Simulation summary

## wurtzite SiGe (P63mc), -3.6% uniaxial strain along [0001], other dimensions held
GFN1-xTB (tight binding) results
remark: without LO-TO splitting
highest optical phonon frequency at Γ: 363 cm^-1
measured: Si0.5Ge0.5 (diamond-type random alloy, Fd-3m): highest zone-centre phonon = 490 cm⁻¹ (film, 300 K, Raman scattering)

## CaF2-type CoSi2
GFN1-xTB (tight binding) results
remark: without LO-TO splitting
highest optical phonon frequency at Γ: 336 cm^-1

## InBCO, two-dimensional (2D) nanosheet
PBEsol results
remark: without LO-TO splitting
highest optical phonon frequency at Γ: 837 cm^-1

## Ge5Si (Imm2, orthorhombic), (001)-plane biaxial strain: +0.75%
r2SCAN results
remark: without LO-TO splitting
highest optical phonon frequency at Γ: 390 cm^-1

## L10 PdPt (P4/mmm)
PBEsol results
remark: without LO-TO splitting
highest optical phonon frequency at Γ: 215 cm^-1

## CaLiNiP2 (I-4m2, tetragonal)
MACE-MPA-0 (machine-learned potential) results
remark: without LO-TO splitting
highest optical phonon frequency at Γ: 460 cm^-1

## ScTaPd2Si2 (R3m, rhombohedral)
PET-OMat-S (machine-learned potential) results
remark: without LO-TO splitting
highest optical phonon frequency at Γ: 302 cm^-1

## hcp Al (P63/mmc), -2.4% biaxial strain in the (0001) plane
SevenNet-l3i5 (machine-learned potential) results
remark: without LO-TO splitting
highest optical phonon frequency at Γ: 264 cm^-1

## MnZnPI (P3m1, trigonal)
PET-OMat-S (machine-learned potential) results
remark: not the ground state; without LO-TO splitting
highest optical phonon frequency at Γ: 245 cm^-1

## Li3Ag (Fm-3m, cubic), (001)-plane biaxial strain: +0.8%
PBEsol results
remark: without LO-TO splitting
highest optical phonon frequency at Γ: 366 cm^-1

## PtPdCo2 (C2/m, monoclinic)
MACE-MPA-0 (machine-learned potential) results
remark: without LO-TO splitting
highest optical phonon frequency at Γ: 214 cm^-1

## B2 TiRu, (110)-plane biaxial strain: +1.6%
r2SCAN results
remark: without LO-TO splitting
highest optical phonon frequency at Γ: 225 cm^-1